Debye temperature: calculated and measured

### LaIrGe3 (I4mm)
| source | value | notes |
|---|---|---|
| r2SCAN meta-GGA | 301 K | calculated |
| measured | 303 K | tetragonal BaNiSn3-type, calorimetric, heat capacity |
| measured | 250 K | BaNiSn3-type tetragonal, powder, calorimetric, heat capacity |

### ThOSe (P4/nmm)
| source | value | notes |
|---|---|---|
| SevenNet-l3i5 (machine-learned potential) | 278.9 K | calculated |
| DFT (PBEsol) | 328.2 K | calculated |
| r2SCAN meta-GGA | 322 K | calculated |
| measured | 368 K | PbFCl type, calorimetric, extrapolated to 0 K |

### LuCo3B2 (P6/mmm)
| source | value | notes |
|---|---|---|
| DFT (PBEsol) | 563.2 K | calculated |
| r2SCAN meta-GGA | 576 K | calculated |
| DFT-LDA | 579 K | calculated |
| measured | 476 K | calorimetric, specific heat |

### andalusite (Al2SiO5)
| source | value | notes |
|---|---|---|
| r2SCAN meta-GGA | 836 K | calculated |
| measured | 838 K | single crystal, from elastic constants, mean sound speed from measured single-crystal elastic constants |
| measured | 855 K | calorimetric, low-temperature heat capacity |

### stannite Cu2ZnGeS4
| source | value | notes |
|---|---|---|
| PET-OMAD-S (machine-learned potential) | 343 K | calculated |
| DFT (PBEsol) | 358.2 K | calculated |
| r2SCAN meta-GGA | 364.9 K | calculated |
| measured | 340 K | polycrystal, from elastic constants, from ultrasonic pulse-echo speeds of sound |

### CrRhAs (P-62m)
| source | value | notes |
|---|---|---|
| r2SCAN meta-GGA | 380 K | calculated |
| measured | 232 K | single crystal, calorimetric, T^3 term of the low-temperature heat capacity |

### TbB12 (Fm-3m)
| source | value | notes |
|---|---|---|
| r2SCAN meta-GGA | 1113 K | calculated |
| measured | 1245 K | - |
| measured | 834 K | - |
| measured | 810 K | diffraction, x-ray |

### pyrope garnet Mg3Al2Si3O12
| source | value | notes |
|---|---|---|
| r2SCAN meta-GGA | 805 K | calculated |
| measured | 788 K | pyrope, from elastic constants, from room-temperature mean sound velocity |
| measured | 789 K | single crystal, from elastic constants, mean sound speed from measured single-crystal elastic constants |

### CrGe (P213)
| source | value | notes |
|---|---|---|
| r2SCAN meta-GGA | 422 K | calculated |
| measured | 480 K | single crystal, calorimetric, T^3 term of the specific heat below 10 K |

### LaCu2Ge2 (I4/mmm)
| source | value | notes |
|---|---|---|
| r2SCAN meta-GGA | 345 K | calculated |
| measured | 350 K | single crystal, calorimetric, low-temperature linear fit of C/T vs T^2 |

### Mo2BC (Cmcm)
| source | value | notes |
|---|---|---|
| DFT-LDA | 736 K | calculated |
| DFT (PBE) | 706 K | calculated |
| r2SCAN meta-GGA | 721 K | calculated |
| measured | 529 K | orthorhombic, polycrystal, calorimetric, computed per mole of Mo atoms, not per all atoms |

### Au (Fm-3m)
| source | value | notes |
|---|---|---|
| r2SCAN meta-GGA | 130.6 K | calculated |
| DFT-LDA | 150.8 K | calculated |
| DFT (PBE) | 132.4 K | calculated |
| measured | 165 K | compiled low-temperature limit |

### Lu2Pd2In (P4/mbm)
| source | value | notes |
|---|---|---|
| r2SCAN meta-GGA | 226 K | calculated |
| measured | 190 K | polycrystal, calorimetric, low-temperature specific heat |

### RbCaF3 (Pm-3m)
| source | value | notes |
|---|---|---|
| PET-OMat-S (machine-learned potential) | 352.9 K | calculated |
| r2SCAN meta-GGA | 374 K | calculated |
| DFT (PBEsol) | 364.9 K | calculated |
| measured | 358.7 K | cubic perovskite, 298 K, from elastic constants, from Hill-average sound velocities, ultrasonic pulse |

### YB12 (Fm-3m)
| source | value | notes |
|---|---|---|
| r2SCAN meta-GGA | 1274 K | calculated |
| PET-MAD-S 1.6 (machine-learned potential) | 1261 K | calculated |
| DFT (PBEsol) | 1257 K | calculated |
| measured | 1040 K | - |

### rhombohedral Bi (R-3m)
| source | value | notes |
|---|---|---|
| DFT (PBEsol) | 123.5 K | calculated |
| DFT-LDA | 138 K | calculated |
| DFT (PBE) | 107.7 K | calculated |
| measured | 120 K | compiled low-temperature limit |
| measured | 119 K | low-temperature value |
| measured | 116 K | bulk value |